DFT results

Mg3Zn3Y4Mn2 (space group I4/mmm); DFT (PBEsol); cell volume per atom: 20.8 Å³/atom
Au<sub>5</sub>La (space group F-43m, cubic); DFT (PBEsol); density of states within about 0.2 eV of the Fermi energy: 0.494 states/eV per atom; polycrystalline shear modulus in the Voigt-Reuss-Hill approximation: 29.82 GPa; Hill-averaged Young's modulus: 83.28 GPa; elastic constant C<sub>11</sub>: 171.5 GPa; elastic constant C<sub>12</sub>: 115.6 GPa; elastic constant C<sub>44</sub>: 31.16 GPa
MoSi (space group P4/nmm, tetragonal), at the lattice parameters of MoAl; DFT-LDA; density of states within about 0.2 eV of the Fermi energy: 0.338 states/eV per atom; Fermi velocity averaged over the Fermi surface: 3.861 10⁵ m/s
RhCaP (space group P6<sub>3</sub>/mmc, hexagonal), at the lattice parameters of CaAuP; DFT (PBEsol); density of states within about 0.2 eV of the Fermi energy: 0.756 states/eV per atom; maximum site-projected spin moment: 0.000 Bohr magnetons
NiPt3 (space group Pm-3m), on the lattice of TaPt3; HSE06 hybrid DFT (remark: doubtful); lowest q = 0 optical phonon frequency ν<sub>opt</sub> (minus sign if imaginary): 96.76 cm⁻¹
Al<sub>3</sub>Pt<sub>4</sub>Ge (space group Pm, monoclinic); DFT (PBEsol); computed energy gap: 0.00 eV
AlPdZr (space group P6<sub>3</sub>/mmc, hexagonal); SCAN+rVV10; density of states within about 0.2 eV of the Fermi energy: 0.440 states/eV per atom
HRhS<sub>2</sub> (space group Pmn2<sub>1</sub>, orthorhombic); PET-OMAD-S+D3(BJ) (machine-learned potential) (remark: without LO-TO splitting); highest phonon wavenumber at q = 0 (without LO–TO splitting): 2458 cm⁻¹
ordered ZnS0.25Se0.25Te0.5 (space group Pmm2); DFT (PBEsol); density of states within about 0.2 eV of the Fermi energy: 0.255 states/eV per atom
Al<sub>2</sub>Si<sub>2</sub>O<sub>7</sub> (space group C2/m, monoclinic); DFT (PBEsol); ΔE<sub>f</sub>: -2.90 eV/atom; vs observed: Al2Si2O7 (phase not stated): formation enthalpy -767.5 kcal/mol (298 K)
ZnMg<sub>4</sub>S<sub>5</sub> (space group I-4m2, tetragonal); DFT (PBEsol); hole effective mass m<sub>h</sub>* harmonically averaged over directions: 0.731 mₑ; polycrystalline shear modulus in the Voigt-Reuss-Hill approximation: 20.41 GPa; Hill-averaged Young's modulus: 55.17 GPa; elastic constant C<sub>11</sub>: 97.46 GPa; elastic constant C<sub>12</sub>: 33.34 GPa
GaAgSSe (space group I2<sub>1</sub>2<sub>1</sub>2<sub>1</sub>, orthorhombic); SevenNet-0 (machine-learned potential); cell volume per atom: 23.9 Å³/atom
PtCa<sub>2</sub>O<sub>4</sub> (space group Cmmm, orthorhombic); DFT (PBEsol); m<sub>e</sub>*: 1.21 mₑ
MgHgCd<sub>2</sub>S<sub>4</sub> (space group Pmm2, orthorhombic); HISS; computed energy gap: 2.44 eV
SrClBr (space group R-3m, rhombohedral), biaxial ε<sub>∥</sub> = +0.5%, (11-20) plane; r2SCAN meta-GGA; strain energy: 0.214 meV/atom; mean in-plane stress σ<sub>∥</sub> (positive = tensile): 0.217 GPa
IrTaSi<sub>2</sub> (space group Pmc2<sub>1</sub>, orthorhombic); optPBE-vdW; cell volume per atom: 15.0 Å³/atom
Ba<sub>4</sub>SbCl<sub>5</sub> (space group Immm, orthorhombic); r2SCAN meta-GGA; calculated density: 3.678 g/cm3; average nearest-neighbour interatomic distance: 3.181 Å; a-axis lattice constant: 4.929 Å; b-axis length: 8.791 Å; c: 17.68 Å; average Sb-site bond length (6 nearest neighbors): 3.393 Å
SnHfS<sub>2</sub>Se<sub>2</sub> (space group C2/m, monoclinic); rev-vdW-DF2 (remark: doubtful: it includes the strain energy of another functional's geometry); ΔE<sub>f</sub>: -0.93 eV/atom
HgZnS2 (space group Pna21), -1% biaxial strain in the (001) plane; DFT (PBEsol); computed lowest direct bandgap: 0.633 eV
In2GaAl2As5 (space group Imm2); mTASK; computed lowest direct bandgap: 1.771 eV
LaMg<sub>2</sub>As<sub>2</sub> (space group P-3m1, trigonal); DFT (PBEsol); a-axis lattice constant: 4.359 Å; c: 7.166 Å; calculated density: 4.751 g/cm3; average nearest-neighbour interatomic distance: 2.731 Å
Ta<sub>5</sub>HfC<sub>6</sub> (space group P-3m1, trigonal); rSCAN; cell volume per atom: 11.3 Å³/atom
RbInSbH (space group P3m1), on the lattice of RbGaSbH; DFT (PBEsol) (remark: doubtful); static ε<sub>r</sub>: 10.7
AuCo<sub>2</sub>Fe<sub>2</sub>Ti (space group Imm2, orthorhombic); r2SCAN meta-GGA (remark: doubtful); cell volume per atom: 13.1 Å³/atom
In<sub>2</sub>Au<sub>2</sub>Co (space group P3m1, trigonal); r2SCAN meta-GGA; total magnetic moment per atom: 0.30 Bohr magnetons per atom
zinc-blende beryllium telluride; r²SCAN+D3(BJ); static ε<sub>r</sub>: 8.1
zircon-type ScVO4 (space group I41/amd), at 8 GPa; DFT (PBEsol); computed lowest direct bandgap: 2.662 eV; vs observed: ScVO4 (I41/amd) at ambient pressure: optical gap 3.49 eV (77 K, lowest band of the luminescence excitation spectrum)
Ta8Ga (space group I4/mmm); PET-OMat-S (machine-learned potential); elastic constant C<sub>44</sub>: 77.19 GPa; Poisson's ratio from the Hill-averaged bulk and shear moduli: 0.374; longitudinal sound velocity v<sub>l</sub> (polycrystalline): 3.929 km s⁻¹; polycrystalline transverse sound velocity: 1.761 km s⁻¹; Debye temperature from elastic wave velocities: 225.8 K
hafnium molybdate (space group P-3m1, trigonal), -3.6% biaxial (0001) strain at constant perpendicular cell length; r²SCAN+rVV10 (remark: doubtful: it relaxed to a cell whose proportions differ from the given one's by over 8%); computed lowest direct bandgap: 3.748 eV
GaIn<sub>5</sub>As<sub>4</sub>Sb<sub>2</sub> (space group C222, orthorhombic); HSE06 hybrid DFT; cell volume per atom: 29.5 Å³/atom
V<sub>2</sub>InLuO<sub>8</sub> (space group I-4, tetragonal); PET-OMAD-S (machine-learned potential); polycrystalline transverse sound velocity: 2.895 km s⁻¹; Debye temperature from elastic wave velocities: 433.8 K
Ti2ZnGa5 (space group Cmmm); DFT (PBEsol) (remark: without LO-TO splitting); highest phonon wavenumber at q = 0 (without LO–TO splitting): 274 cm⁻¹